Computed values

Within PBEsol, CsCl-type cobalt aluminide is found to have a near-Fermi-level density of states (DOS, window half-width ≈ 0.2 eV) of 0.417 states/eV per atom, an average Fermi velocity of 3.268 10⁵ m/s, a VRH shear modulus G of 118.6 GPa, a Hill-averaged Young's modulus of 295.6 GPa, an elastic stiffness coefficient c11 of 303.2 GPa and an elastic stiffness coefficient c12 of 139.5 GPa. Experiment gives CoAl (Pm-3m) a Young's modulus of 294 GPa (B2). Within rev-vdW-DF2, W3SnS6Se2 (Pm) (+2% (001) biaxial strain) is found to have a near-Fermi-level density of states (DOS, window half-width ≈ 0.4 eV) of 0.182 states/eV per atom. SrCaZr2O6 (P4/mmm) was studied in PBE (remark: without LO-TO splitting), where its highest phonon wavenumber at q = 0 (without LO–TO splitting) equals 775 1/cm. Within PBE, a sheet of TaMoSe4 (+3% uniaxial strain in its plane, at right angles to a shortest lattice vector, other dimensions held) is found to have a work function φ of 5.4 eV. Within revPBE, Sn2GeSiSe8 (Cmm2) (remark: doubtful: it includes the strain energy of another functional's geometry) is found to have a ΔHf of 0.0 eV per atom. Within PBE, ordered Mg0.5Zn0.5Se (P3m1) is found to have a lowest zone-center optical phonon frequency (negative if imaginary) of 53.74 1/cm. ordered Si0.25Ge0.75C (P-43m) (+1.5% (111) biaxial strain) was studied in MACE-MPA-0 (machine-learned potential), where its total energy per atom referenced to zero strain equals 6.777 meV per atom and its ⟨σ∥⟩ (tension positive) equals 5.992 GPa. CsTaS3 (P63mc) was studied in r2SCAN, where its mean atomic volume equals 29 Å^3/atom. Na2Mn3Te3O16 (C2) was studied in PBE+U, where its lattice constant a equals 9.381 Å, its lattice constant b equals 11.61 Å, its cell parameter along the c axis equals 6.781 Å and its conventional unit cell angle β equals 129.7 °. Co2AgCu3 (Pm) (with the lattice vectors of Pt2AgCu3) was studied in PBEsol, where its avg. NN distance rNN equals 2.575 Å and its mean bond length between the Co site and its 12 nearest neighbours equals 2.665 Å. Within LDA, MgCdSn2Se4 (P2/m) is found to have a ΔHf of -0.7 eV per atom. Within PBE, MgCd2S2Se (P3m1) is found to have a theoretical Eg^dir of 1.106 eV. Within GW (G0W0@PBE), InGa3SeS3 (P3m1) (+1.6% (0001) biaxial strain) is found to have a theoretical Eg^dir of 1.623 eV. Within PBE, cubic SZO is found to have a theoretical Eg^dir of 3.644 eV. Ru5Rh (Pmm2) was studied in PBEsol, where its near-Fermi-level density of states (DOS, window half-width ≈ 0.4 eV) equals 0.914 states/eV per atom. Mg2SnSiN4 (I-4) was studied in PBEsol, where its mean atomic volume equals 12 Å^3/atom. Within r2SCAN, AgLiNb2O6 (R3) is found to have a theoretical band gap Eg of 2.5 eV. Pt3Al7 (Im-3m) was studied in LDA, where its mean atomic volume equals 16 Å^3/atom. Within PBE, MgLi2 (Fd-3m) (+2% (001) biaxial strain) (remark: without LO-TO splitting) is found to have a highest phonon wavenumber at q = 0 (without LO–TO splitting) of 477 1/cm. rock-salt sodium chloride was studied in PET-MAD-S 1.6 (machine-learned potential), where its mean atomic volume equals 22 Å^3/atom. In the lab, it shows a volume of 22.43 Å³/atom (298 K, diffraction). Within PBEsol, FeNiB2 (P2/c) is found to have a near-Fermi-level density of states (DOS, window half-width ≈ 0.4 eV) of 0.528 states/eV per atom, a DOS spin polarization near EF of -19.93 %, a largest on-site spin moment of 0.316 μ_B and a relative energy E_rel (reference: I-4m2 ordering) of -11.87 meV per atom. Within rev-vdW-DF2, TiPtSe4 (P-3m1) is found to have a near-Fermi-level density of states (DOS, window half-width ≈ 0.4 eV) of 0.326 states/eV per atom. Within PBEsol, tantala (Ta2O5) (Pmm2) (ε_biax = +3.6% in the (001) plane, all other strains zero) is found to have a conduction-band effective mass of 0.55 m₀. HfTaSe4 (C2/m) was studied in optB86b-vdW, where its theoretical band gap Eg equals 0.0 eV.